First-principles data

Calculations on GaAlP2 (P-4m2, #115) (-2.4% biaxial strain in the (100) plane, other dimensions held) with GGA-PBEsol (remark: doubtful) yield a mean electronic relative permittivity of 9.337 and a long-wavelength refractive index (mean over directions) of 3.056.

Calculations on defect chalcopyrite CdGa2Te4 with GGA-PBE (remark: doubtful) yield a mean electronic relative permittivity of 10.01 and a long-wavelength refractive index (mean over directions) of 3.163. Measurements on CdGa2Te4 (I-4) find a refractive index of 3 (spectroscopic ellipsometry).

Calculations on KMgSb (P4/nmm, #129) (-4.5% biaxial strain in the (110) plane, other dimensions held) with LDA (remark: doubtful) yield a mean electronic relative permittivity of 7.718 and a long-wavelength refractive index (mean over directions) of 2.778.

Calculations on bixbyite In2O3 (Ia-3) with GGA-PBEsol (remark: doubtful) yield a mean electronic relative permittivity of 4.918 and a long-wavelength refractive index (mean over directions) of 2.218. Measurements on it find an electronic permittivity of 4.5 and a refractive index of 2.043 (single crystal, at 800 nm).

With GGA-PBE, we obtain for PbSi5N8 (R-3m, #166) (remark: doubtful) a mean electronic relative permittivity of 6.334.

With GGA-PBEsol, we obtain for CaZn5O6 (R3, #146) (remark: doubtful) a mean electronic relative permittivity of 4.704 and a long-wavelength refractive index (mean over directions) of 2.169.

Calculations on InAlPAs (Pmm2, #25) (at 1 GPa) with GGA-PBE (remark: doubtful) yield a mean electronic relative permittivity of 10.56.

Calculations on MgZnS2 (P-4m2, #115) with r²SCAN yield a mean electronic relative permittivity of 4.538, a long-wavelength refractive index (mean over directions) of 2.130 and a birefringence (extraordinary less ordinary index) of -0.031.

Calculations on TiO2 (P6_222, #180) with GGA-PBEsol yield a mean electronic relative permittivity of 3.663, a long-wavelength refractive index (mean over directions) of 1.914 and a birefringence (extraordinary less ordinary index) of 0.036. Experimentally, TiO2 (P42/mnm) has an electronic permittivity of 6.34 (average over crystal directions). Experimentally, TiO2 (phase not stated) has a refractive index of 2.72 (powder, at 589 nm, pigment). Experimentally, TiO2 (rutile, P42/mnm) has a size of the birefringence of 0.287 (visible).

Calculations on CdZn3Se4 (P-43m, #215) with GGA-PBEsol (remark: doubtful) yield a mean electronic relative permittivity of 7.848 and a long-wavelength refractive index (mean over directions) of 2.801.

Calculations on β-CsCl (-0.5% uniaxial strain along [111]) with GGA-PBEsol yield a mean electronic relative permittivity of 2.502, a long-wavelength refractive index (mean over directions) of 1.582 and a birefringence (extraordinary less ordinary index) of 0.000. Experimentally, unstrained CsCl (B1, Fm-3m) has a refractive index of 1.534 (at 589 nm, high-temperature form). Experimentally, unstrained CsCl (Pm-3m) has an electronic permittivity of 2.69.

With GGA-PBEsol, we obtain for MgZn3O4 (P3m1, #156) (+2% biaxial strain in the (0001) plane) (remark: doubtful) a mean electronic relative permittivity of 4.536.

Calculations on Al3PAsSb (Cm, #8) (+1.5% biaxial strain in the (001) plane) with GGA-PBEsol (remark: doubtful) yield a mean electronic relative permittivity of 10.31.

Calculations on Mg3HgO4 (Cmmm, #65) (-2.25% biaxial strain in the (100) plane) with GGA-PBE (remark: doubtful) yield a mean electronic relative permittivity of 4.656.

Calculations on Al2AsBi (P-4m2, #115) with r²SCAN (remark: doubtful) yield a mean electronic relative permittivity of 11.29 and a long-wavelength refractive index (mean over directions) of 3.359.

Calculations on alpha-cristobalite-like CO2 (-1.2% biaxial strain in the (001) plane) with LDA yield a mean electronic relative permittivity of 3.312, a long-wavelength refractive index (mean over directions) of 1.820 and a birefringence (extraordinary less ordinary index) of 0.019. Experimentally, unstrained CO2 (solid, Pa-3) has a refractive index of 1.41 (at 589 nm).

Calculations on NaCl-type SrTe (-3.6% biaxial strain in the (111) plane, other dimensions held) with PBE+D3 yield a mean electronic relative permittivity of 6.475, a long-wavelength refractive index (mean over directions) of 2.545 and a birefringence (extraordinary less ordinary index) of 0.007. In the lab, unstrained SrTe (Fm-3m) shows a refractive index of 2.408 (at 589 nm).

With PBE+D3(BJ), we obtain for ZrTiN2Cl2 (Pmm2, #25) (remark: doubtful) a mean electronic relative permittivity of 6.976 and a long-wavelength refractive index (mean over directions) of 2.641.

Calculations on HfZrO4 (P-4m2, #115) with GGA-PBEsol yield a mean electronic relative permittivity of 5.268.

With r²SCAN, we obtain for SiGe (P-6m2, #187) (-0.8% biaxial strain in the (0001) plane) (remark: doubtful) a mean electronic relative permittivity of 12.69.

Calculations on BaLiAgGeSe4 (I-4, #82) (+3% uniaxial strain along [001]) with GGA-PBEsol (remark: doubtful) yield a mean electronic relative permittivity of 7.084 and a long-wavelength refractive index (mean over directions) of 2.662.

Calculations on La2O3 (P6/mmm, #191) (+2% biaxial strain in the (0001) plane) with LDA yield a mean electronic relative permittivity of 3.679 and a long-wavelength refractive index (mean over directions) of 1.918. Measurements on unstrained La2O3 (P-3m1) find an electronic permittivity of 4 (refractive index squared) and a refractive index of 2.03 (at 589 nm, only one index listed).

With GGA-PBE, we obtain for Ba2ZrTiO6 (Fm-3m) (at 15 GPa) a mean electronic relative permittivity of 5.596.

Calculations on Janus SnSSe (P3m1, #156) (at 0.5 GPa) with PBE+D3(BJ) (remark: doubtful) yield a mean electronic relative permittivity of 10.61.